Compound, Symmetry, System, measured, Theory, Remark, Result
α-Sr₃(PO₄)₂, R-3m, -, -, DFT-r2SCAN, -, compliances at 0 K (S11 + S12) 5.30 1/TPa; compliances at 0 K (S13) -1.44 1/TPa; compliances at 0 K (S33) 5.99 1/TPa
tetragonal Sr₃GeO₅, P4/ncc, at a temperature of 600 K, -, DFT-r2SCAN, -, frequency below which heat is carried in 100 nm grains (50%) 61 cm-1; frequency below which heat is carried in 100 nm grains (90%) 195 cm-1
monoclinic Si₂Te₃S, Cm, -, -, r²SCAN+rVV10 and r²SCAN, -, strongest infrared line 421 cm-1; strongest infrared line's intensity 977 km/mol; total infrared intensity 2016 km/mol; highest polar longitudinal frequency 522 cm-1
orthorhombic CsCeCuS₃, Cmcm, n-type carriers, -, r²SCAN + spin-orbit coupling, "The undoped crystal's own electrons and holes change the coefficient by 10 μV/K or more up to 10¹⁹ per cm³ at 600 K and up to 10²⁰ at 900 K, and the second set's often at heavier doping and lower temperature too. Those values, of which some even have their sign reversed, hang on the gap, and on giving electrons and holes the same relaxation time. r2SCAN usually makes a gap too narrow. HSE06 gives these bands a gap of 1.69 eV; The electrons are so heavy that they may hop rather than move in bands, which the calculation assumes", Seebeck coefficient at 600 K (doping 1e+18 per cm³) 543 μV/K; Seebeck coefficient at 600 K (doping 1e+19 per cm³) -436 μV/K; Seebeck coefficient at 600 K (doping 1e+20 per cm³) -471 μV/K; Seebeck coefficient at 600 K (doping 1e+21 per cm³) -277 μV/K
rhombohedral Ag₆SbAsS₆, R3, -, -, HSE06 + spin-orbit coupling, -, "undoped Seebeck coefficient (a, 900 K) 142 μV/K; undoped Seebeck coefficient (c, 900 K) -511 μV/K"
TlNdS2, R-3m, -, -, r²SCAN+rVV10, -, mean on site force constant (Tl) 26 N/m; mean on site force constant (Nd) 127 N/m; mean on site force constant (S) 82 N/m
hexagonal perovskite Ba₃MgRu₂O₉, -, at a temperature of 600 K, -, DFT-r2SCAN, -, frequency below which heat is carried (50%) 56 cm-1; frequency below which heat is carried (90%) 238 cm-1
tetragonal Sr₃SiO₅, P4/ncc, -, -, DFT-r2SCAN, -, highest mode slope 8.3 cm-1/GPa; highest mode Gruneisen parameter 0.50; bulk modulus 59 GPa
monoclinic ordered Ga₀.₁₂₅Al₀.₈₇₅N, Cm, -, -, DFT-r2SCAN, -, thermal expansion at 300 K (a) 2.7 ppm/K; thermal expansion at 300 K (b) 3.2 ppm/K; thermal expansion at 300 K (c) 3.1 ppm/K
MnV2TeO7, P-1, at 300 K, -, r²SCAN+U, -, lattice thermal conductivity (a) 6.3 W/(m K); lattice thermal conductivity (b) 5.4 W/(m K); lattice thermal conductivity (c) 4.2 W/(m K)
tetragonal AgInTe₂, I-42d, -, -, r²SCAN+rVV10, -, isochoric specific heat at 298 K 0.203 J/(g K)
orthorhombic La₂MnN₃, Immm, -, -, DFT-r2SCAN, -, mean on site force constant (La) 168 N/m; mean on site force constant (Mn) 206 N/m; mean on site force constant (N) 134 N/m
rhombohedral PbSb₂Te₄, R-3m, -, -, r²SCAN+rVV10, -, rms displacement along one axis at 0 K (Pb) 0.040 Å; rms displacement along one axis at 0 K (Sb) 0.045 Å; rms displacement along one axis at 0 K (Te) 0.041 Å
wurtzite BeSe, P6₃mc, -, -, DFT-r2SCAN, -, nearest neighbours (Be–Se) 2.23 Å
orthorhombic SrCuO₂, -, -, "highest zone-centre phonon 580 cm⁻¹ (single crystal, polarized far-infrared reflectivity fit)", PBEsol+U, without LO-TO splitting, top optical phonon 565 cm-1
tetragonal Zr₂Pd₂GaSb, I-42d, at a temperature of 600 K, -, DFT-r2SCAN, -, lattice thermal conductivity (a) 5.8 W/(m K); lattice thermal conductivity (b) 5.8 W/(m K); lattice thermal conductivity (c) 5.5 W/(m K)
γ-In₂Se₃, P6₁, at a temperature of 600 K, -, r²SCAN+rVV10, -, lattice thermal conductivity within one 100 nm grain (a) 0.53 W/(m K); lattice thermal conductivity within one 100 nm grain (b) 0.53 W/(m K); lattice thermal conductivity within one 100 nm grain (c) 0.54 W/(m K)
tetragonal ordered Hg₀.₅Zn₀.₅Se, P-4m2, positive charge carriers (holes), -, HSE06 + spin-orbit coupling, -, Seebeck coefficient at 300 K (doping 1e+18 per cm³) 387 μV/K; Seebeck coefficient at 300 K (doping 1e+19 per cm³) 222 μV/K; Seebeck coefficient at 300 K (doping 1e+20 per cm³) 117 μV/K; Seebeck coefficient at 300 K (doping 1e+21 per cm³) 39 μV/K
Cr4SnS8, F-43m, -, -, DFT-r2SCAN, -, energy above hull 16 meV/atom; cohesive energy 4.04 eV/atom; density 3.79 g/cm³; formation energy with spin-orbit coupling -0.900 eV/atom
tetragonal Zn₂VO(PO₄)₂, I4cm, -, -, r²SCAN+U and HSE06, -, largest longitudinal e 0.43 C/m²; size of hydrostatic d 1.3 pC/N; largest longitudinal g 244 mV m/N; largest thickness coupling k2 2.5 %; largest clamped film e31f 1.00 C/m²; largest harvesting figure 13.1 GPa
monoclinic Cd₂OS, Cm, -, -, DFT-r2SCAN, signs depend on the cell's orientation, piezoelectric stress coefficient (e11) 0.51 C/m²; piezoelectric stress coefficient (e12) -0.36 C/m²; piezoelectric stress coefficient (e13) -0.44 C/m²; piezoelectric stress coefficient (e15) 0.23 C/m²; piezoelectric stress coefficient (e24) -0.57 C/m²; piezoelectric stress coefficient (e26) -0.26 C/m²
monoclinic Ba₃Ag₂Te₄, C2/m, -, -, HSE06 + spin-orbit coupling, -, undoped carriers of each sign (900 K) 1e+15 per cm³
chalcopyrite AgGaSe₂, I-42d, n-type carriers, -, HSE06 + spin-orbit coupling, -, Seebeck coefficient at 600 K (doping 1e+18 per cm³) -319 μV/K; Seebeck coefficient at 600 K (doping 1e+19 per cm³) -143 μV/K; Seebeck coefficient at 600 K (doping 1e+20 per cm³) -44 μV/K
monoclinic Rb₂PaF₇, C2/c, n-type carriers, -, HSE06 + spin-orbit coupling, "The electrons are so heavy that they may hop rather than move in bands, which the calculation assumes", Seebeck coefficient at 300 K (doping 1e+18 per cm³) -832 μV/K; Seebeck coefficient at 300 K (doping 1e+19 per cm³) -633 μV/K; Seebeck coefficient at 300 K (doping 1e+20 per cm³) -434 μV/K; Seebeck coefficient at 300 K (doping 1e+21 per cm³) -233 μV/K